{"formula": "HgAs2S4", "sg": "C2", "xc": "HSE06", "calculated Eg [eV]": 2.58}
{"formula": "La2Re3O9", "sg": "I23", "xc": "HSE06", "calculated Eg [eV]": 1.72}
{"formula": "Au3CuTe4", "sg": "#12", "xc": "HSE06", "calculated Eg [eV]": 0.00}
{"formula": "LiMnMoO4F", "sg": "P-1", "xc": "HSE06", "calculated Eg [eV]": 3.38}
{"formula": "AlBi3Cu3In", "sg": "#1", "xc": "r2SCAN+rVV10", "calculated Eg [eV]": 0.00}
{"formula": "Ag2SeO3", "sg": "P21/c", "case": "no spin", "xc": "r2SCAN+rVV10", "calculated Eg [eV]": 2.17, "measured": "Ag2SeO3 (P21/c): band gap 3.72 eV (powder, diffuse reflectance)"}
{"formula": "CsIO3", "sg": "#11", "xc": "r2SCANh", "calculated Eg [eV]": 4.86, "measured": "CsIO3 (R3m): band gap 4.2 eV (powder)"}
{"formula": "Hf2Ta4VW6", "sg": "#8", "xc": "r2SCAN", "calculated Eg [eV]": 0.00}